Calculated properties

barium indium niobium oxide Ba$_{4}$InNbO$_{8}$ (C2/m, #12)
functional: GLLB-SC
remark: doubtful
electron effective mass m*: 2.11 m₀

Li2AgPb (F-43m)
functional: rev-vdW-DF2
average volume per atom: 19.5 Å^3/atom
experimental value: volume = 18.61 Å³/atom (diffraction)